Calculated properties

## BCuTi (Cmcm, orthorhombic)
PET-OMAD-S (machine-learned potential) results
cell volume per atom: 10.6 A^3/atom

## BaO₈Ta₂Ti (P3̄m1, trigonal)
MS0 results
computed min. direct gap: 3.611 eV

## CSeTiZr (R3m, rhombohedral)
PET-OMat-S (machine-learned potential) results
lowest Γ-point phonon frequency excluding acoustic modes (imaginary reported as negative): 184.8 cm-1

## HgMg₃Te₄ (Amm2, orthorhombic)
LDA results
cell volume per atom: 33.3 A^3/atom

## L21 Pd₂SnY, under 2.5 GPa
r²SCAN results
electrical resistivity at 300 K: 93.7 μΩ cm
measured: Pd2SnY (Fm-3m) at ambient pressure: resistivity = 70.45 μΩ cm (polycrystal, 300 K, ac van der Pauw four-probe)

## Pt₂S₈Se₂Sn₃ (P3m1, trigonal), -0.5% uniaxial deformation along [112̄0]
rVV10 results
remark: doubtful: the gap is so narrow that the bands may be crossed or inverted
computed min. direct gap: 1.143 eV

## AgGa₂PdTi₂ (P6̄m2, hexagonal)
GGA-PBEsol results
remark: without LO-TO splitting
ω_max(Γ): 276 cm-1

## Br₂HY (P6₃/mmc, hexagonal), +2.4% (0001) biaxial strain, out-of-plane dimension fixed
rVV10 results
strain energy per atom: 9.213 meV per atom
⟨σ_∥⟩ (tension positive): 2.604 GPa